Compound, Symmetry, Method, Cell volume per atom [Å^3/atom], expt.
NaLi₂SrH₆, Fm3̄m, r²SCAN, 10.4, -
Ag₂SiP₂, I4̄2d, r2SCAN+rVV10, 18.1, -
LiFe3Co3P4, P-6m2, LDA, 10.6, -
BaHgPb, P63mc, r²SCAN, 34.3, -
LaHfN₂, P4/nmm, r²SCAN, 16.4, -
RbK2Pt4Tl3, Cmmm, r²SCAN, 29.2, -
Co₃Rh₄In, Im3̄m, r²SCAN, 14.0, -
FeO, Immm, r2SCAN+U+rVV10, 10.1, "FeO (R-3m): volume 10.05 Å³/atom (10 K, diffraction)"
TbLu₃C₂F₂, R3m, r²SCAN, 16.8, -
NaCa₂Fe₂O₅, P1̄, r2SCAN+U, 11.8, -
CaDyScSe₄, P2/m, r2SCAN+rVV10, 26.9, -
orthorhombic PbCl₂, -, r²SCAN, 26.7, volume 25.91 Å³/atom (diffraction)